Formula, Symmetry, System, measured, Theory, Remark, Result
Mg2Cs2Br3I3, "P-6m2, no. 187", -, -, PBEsol, -, average volume per atom 36.7 Å3/atom
In4Sc8Y4CN15, "Fmm2, no. 42", -, -, HSE06, -, calculated largest energy gap near the Fermi level 1.177 eV; calculated energy gap between occupied and unoccupied states 0.000 eV
Pt2Mo-type Ni2Mo, -, -, -, PBE, -, density of states within about 0.2 eV of the Fermi energy 0.709 states/eV per atom; average Fermi velocity 3.877 10⁵ m/s
PdPtSi2, "P4mm, no. 99", "Ge incorporated on the Si sublattice (next to 4 Pd and 2 Pt), sublattice concentration 1/16", -, PBEsol, -, density of states within about 0.4 eV of the Fermi energy 0.229 states/eV per atom
Zn4Be2TeS2Se3, "Cm, no. 8", -, -, PBE+D3, doubtful: it includes the strain energy of another functional's geometry, formation energy referenced to the P1 phases of Be2Zn4S3Se3 and Be2Zn4Te3Se3 28.71 meV atom⁻¹
Co2MnO6, "C2/m, no. 12", "freestanding sheet, 2 ML", -, PBE+D3(BJ), -, density of states within about 0.2 eV of the Fermi energy 0.748 states/eV per atom; degree of spin polarisation around EF -41.19 %; largest local spin magnetic moment μ_spin 2.668 μ_B
ordered InSe0.5S0.5, "P-3m1, no. 164", "freestanding sheet, 3 ML", -, PBE+D3(BJ), doubtful, ionization potential 5.64 eV
Sc2Pt3Si2, Pbam, -, -, LDA, doubtful: it includes the strain energy of another functional's geometry, formation energy from the elements -1.22 eV atom⁻¹
MoWTa (11-20), "P3m1, no. 156", 9.1 Å thick, -, MACE-MPA-0 (machine-learned potential), -, E_surf 2.99 J/m²
GeP, C2/m, "sheet, 1 layer", -, PBE+rVV10L, doubtful: it includes the strain energy of another functional's geometry, cleaving energy 0.53 J/m²
Ta, -, "film with its surfaces parallel to the (110) planes, ~14 Å thick, outermost Ta replaced by Au", -, rSCAN, -, work function Φ 4.34 eV
PtCoFe2 (001), "Cmcm, no. 63", 6.1 Å thick, -, WC, doubtful: it includes the strain energy of another functional's geometry, E_surf 2.29 J/m²
Ta2Ti2Si3Ge, "Pm, no. 6", "In incorporated on the Ge sublattice, sublattice concentration 1/4", -, PBE, -, substitution energy E_sub 0.99 eV
zinc-blende AlP (110), "F-43m, no. 216", 11.6 Å thick, -, HSE06@PBE, -, electron affinity 4.27 eV
Al2CoRu, "Fm-3m, no. 225", "Zn incorporated on the Ru sublattice, sublattice concentration 1/8", -, PBE, -, lattice parameter a 5.878 angstrom; mean distance between the dopant and its 8 nearest neighbours 2.612 angstrom; change in average atomic volume 0.441 %
Hf2Ta3NbC6, Pm, -, -, r²SCAN+SOC, -, density of states within about 0.4 eV of the Fermi energy 0.269 states/eV per atom
Ti4HfRuC2N4, C2, -, -, PBE+D3(BJ)-ATM, -, formation energy from the elements -1.18 eV atom⁻¹
β-Ge3N4, P63/m, -, -, PBE, -, average volume per atom 12.7 Å3/atom
chalcopyrite MgSiN2 (110), "I-42d, no. 122", 4.9 Å thick, bulk MgSiN2 (Pna21): band gap = 5.6 eV (X-ray emission and absorption), HSE06@PBE, -, calculated band-gap energy 3.21 eV
MoCrW2O12, "Cm, no. 8", "freestanding sheet, 1-layer slab", -, r²SCAN+rVV10, doubtful, ionization potential 8.34 eV
H4MgCdO4, "C2/m, no. 12", -, -, r²SCAN+D3(BJ), doubtful, mh* (harmonic average over directions) 1.200 m0
Mo, "Im-3m, no. 229", -, -, LDA, -, density of states within about 0.2 eV of the Fermi energy 0.644 states/eV per atom; average Fermi velocity 7.671 10⁵ m/s
ordered PbS0.5Se0.5, "R-3m, no. 166", -, "PbS0.5Se0.5 (alloy, Fm-3m): band gap = 0.33 eV (300 K)", LDA, doubtful: the gap is so narrow that the bands may be crossed or inverted, calculated lowest direct bandgap 0.146 eV
In2Zn3S6, "P3m1, no. 156", "Li incorporated on the Zn sublattice (site 3 of 3), sublattice concentration 1/9", -, PET-OMat-S+D3(BJ) (machine-learned potential), -, substitution energy E_sub -1.21 eV
ReWO6, "P4/mmm, no. 123", "Nb incorporated on the W sublattice, sublattice concentration 1/4", -, PBEsol, doubtful, substitution energy E_sub -0.80 eV
ordered WSe0.25Te1.75, "P3m1, no. 156", -, -, HSE06@PBE, -, calculated largest energy gap near the Fermi level 0.946 eV; calculated energy gap between occupied and unoccupied states 0.946 eV
Ta5Nb, P2/m, "(100) surface, 5.7 Å film", -, PBEsol, doubtful, DOS at the Fermi level 1.178 states/eV per atom
TiZr2HfN4, "P4/mmm, no. 123", -, -, PET-MAD-S 1.6 (machine-learned potential), -, Voigt–Reuss–Hill shear modulus 135.4 GPa; Young's modulus (Voigt–Reuss–Hill average) 337.7 GPa; second-order elastic constant C11 506.5 GPa; second-order elastic constant C12 79.09 GPa; second-order elastic constant C13 80.89 GPa; second-order elastic constant C33 510.6 GPa
TaSiC2, "P63mc, no. 186", "P incorporated on the C sublattice (next to 4 Ta), sublattice concentration 1/24", -, r2SCAN, -, density of states within about 0.4 eV of the Fermi energy 0.251 states/eV per atom
LiBiSeTe, Pmn21, "(100) surface, 6.7 Å film", -, PBEsol, -, mean nearest-neighbor separation 2.776 angstrom; height difference between the highest and lowest nuclei in the film 4.740 angstrom; shortest interatomic contact 2.531 angstrom
RhHfGe, "P-62m, no. 189", -, -, MACE-MPA-0 (machine-learned potential), -, formation energy from the elements -0.90 eV atom⁻¹
Mo3W2S3Se7, "Cm, no. 8", "freestanding sheet, 1-layer slab", -, rVV10, -, formation energy from the elements -0.57 eV atom⁻¹